DFT results

Calculations on ordered Mg0.75Zn0.25S (space group R-3m) with HSE06 hybrid DFT yield a calculated smallest direct gap of 3.215 eV.
Calculations on Zr6CO5 (space group P4/mmm) with SevenNet-l3i5 (machine-learned potential) yield an elastic constant C44 of 60.78 GPa, a Poisson's ratio (Hill average) of 0.346, a longitudinal speed of sound in a polycrystal of 6.978 km/s, a transverse speed of sound in a polycrystal of 3.383 km/s and an elastic Debye temperature of 478.0 K.
Calculations on Al5AsSb4 (space group R3m) (at 1 GPa) with HSE06 hybrid DFT yield a calculated smallest direct gap of 1.110 eV.
With HSE06 hybrid DFT, we obtain for TiAgSn (space group F-43m) (remark: not the ground state) a net magnetic moment of 0.3 μB/atom.
Calculations on ordered In0.5Ga0.25Al0.25Sb0.5As0.5 (space group P1) with rev-vdW-DF2 yield an energy of mixing from In2GaAlAs4 and In2GaAlSb4 in the I-4 structure of 11.62 meV/atom.
With DFT (PBEsol), we obtain for ordered CaCuSi0.5Ge0.5 (space group P-6m2) a density of states within about 0.2 eV of the Fermi level of 0.795 states/eV per atom.
Calculations on MgLaRu2Ge2 (space group P4mm) with DFT (PBEsol) yield a formation energy of -0.5 eV/atom.
Calculations on TiPdSi (space group P-6m2) with DFT (PBEsol) yield an elastic Debye temperature of 441.3 K.
With DFT (PBEsol), we obtain for vacancy-ordered double perovskite Cs2HfBr6 (space group Fm-3m) a static dielectric constant of 7.
With DFT-LDA, we obtain for Ga2AlN2As (space group P3m1) a formation energy of -0.6 eV/atom.
Calculations on ordered Mg0.5Zn0.5O (space group P-4m2) (ε_[001] = -1%, uniaxial) with DFT (PBEsol) yield an energy relative to the unstrained cell of 0.221 meV/atom and a uniaxial stress, positive in tension of -0.465 GPa.
Calculations on YMgGa (space group P6_3mc) (external pressure of 4 GPa) with DFT (PBEsol) yield a lowest optical phonon at the zone centre (negative if imaginary) of 61.43 cm⁻¹.
With PET-OMat-S (machine-learned potential), we obtain for Ba3SrTa2O9 (space group P-3m1) (+1% equibiaxial strain in (0001)) an energy relative to the unstrained cell of 1.876 meV/atom and a mean in-plane stress, positive in tension of 1.823 GPa.
With DFT (PBEsol), we obtain for In5Ge (space group Cmmm) (remark: without LO-TO splitting) a highest zone-center phonon frequency of 120 cm-1.
Calculations on Li2YSbTe3Se (space group Pm) with PET-OMAD-S (machine-learned potential) yield a transverse speed of sound in a polycrystal of 1.892 km/s and an elastic Debye temperature of 210.5 K.
When NaIO3 (Pnma) is measured, the formation enthalpy is -481.8 kJ/mol (298.15 K, National Bureau of Standards evaluation of thermochemical measurements). Calculations on NaIO3 (space group R3m) with r2SCAN+D4 yield a formation energy of -1.0 eV/atom.
With DFT (PBEsol), we obtain for CdBiP (space group C2) a volume of 27 Å³/atom.
Calculations on MoN (space group P6_3/mmc) (ε_[0001] = +1%, uniaxial) with r2SCAN meta-GGA (remark: without LO-TO splitting) yield a highest zone-center phonon frequency of 591 cm-1.
Calculations on Pb5SnS4Se2 (space group P-3m1) (+1.2% equibiaxial strain in (11-20)) with r2SCAN meta-GGA yield a lowest optical phonon at the zone centre (negative if imaginary) of -66.21 cm⁻¹.
Calculations on SrCuBiTe3 (space group P21/m) with DFT (PBEsol) yield a shear modulus (Hill average) of 17.91 GPa, a Young's modulus (Hill average) of 45.88 GPa, a Poisson's ratio (Hill average) of 0.281, a longitudinal speed of sound in a polycrystal of 2.965 km/s and a transverse speed of sound in a polycrystal of 1.637 km/s.
Experimentally, LaS2 (Pnma) has a volume of 22.93 Å³/atom (diffraction). Calculations on LaS2 (space group C2/m) with PET-OMAD-S (machine-learned potential) yield a volume of 25 Å³/atom.
With HSE06 hybrid DFT, we obtain for Be2SnGeAs4 (space group I-4) a calculated smallest direct gap of 1.604 eV.
With DFT-LDA, we obtain for MgCdSe2 (space group Cm) a volume of 27 Å³/atom.
Calculations on BaLa2Ca3 (space group P4/mmm) with r2SCAN meta-GGA yield a volume of 45 Å³/atom.
Calculations on Cd2MnI2Cl4 (space group C2/m) with optPBE-vdW yield a highest zone-centre vibration of the computed cell of 208.4 cm⁻¹, a largest spin moment on one atom of 4.418 μB and an energy of mixing from Cd2MnI6 and Cd2MnCl6 in the P-31m structure of 7.101 meV/atom.
In the lab, unstrained WAlO4 (C2/m) shows a density of 7.69 g/cm³ (single crystal). Calculations on WAlO4 (space group Cmmm) (+1.2% equibiaxial strain in (010)) with r2SCAN meta-GGA yield a lattice constant a of 6.409 Å, a lattice constant b of 6.592 Å, a lattice constant c of 2.861 Å, a density of 7.551 g/cm³, a mean distance to the nearest neighbour of 1.902 Å and a shortest distance from Al to its first shell of neighbours of 1.885 Å.
Calculations on Mg3Cd3S4Te2 (space group P3m1) with r2SCAN meta-GGA yield a hole mass (harmonic mean over directions) of 0.514 m_e.
Experiment gives Ta2O5 (phase not stated) a band gap of 4.2 eV (300 K). Calculations on Ta2O5 (space group Cmmm) with WC yield a calculated band gap of 2.2 eV.
With r2SCAN meta-GGA, we obtain for Y2ScPt6Pd3 (space group C2/m) (+1.5% equibiaxial strain in (010)) a lattice constant a of 10.15 Å, a lattice constant b of 5.643 Å, a lattice constant c of 7.129 Å, a density of 13.93 g/cm³, a mean distance to the nearest neighbour of 2.809 Å and a shortest distance from Y to its first shell of neighbours of 2.823 Å.
In the lab, SrSnO3 (Pnma) shows a volume of 13.07 Å³/atom (diffraction). With DFT (PBEsol), we obtain for SrSnO3 (space group R-3) a volume of 15 Å³/atom.
With HSE06 hybrid DFT, we obtain for Ba2CuAgGe6 (space group Amm2) a density of states within about 0.4 eV of the Fermi level of 0.209 states/eV per atom and a highest zone-centre vibration of the computed cell of 208.7 cm⁻¹.
Calculations on Li3ClI2 (space group Imm2) (-0.75% equibiaxial strain in (001)) with r2SCAN meta-GGA yield a longest distance from Li to its first shell of neighbours of 2.460 Å and a strain normal to the (001) plane of 1.121 %.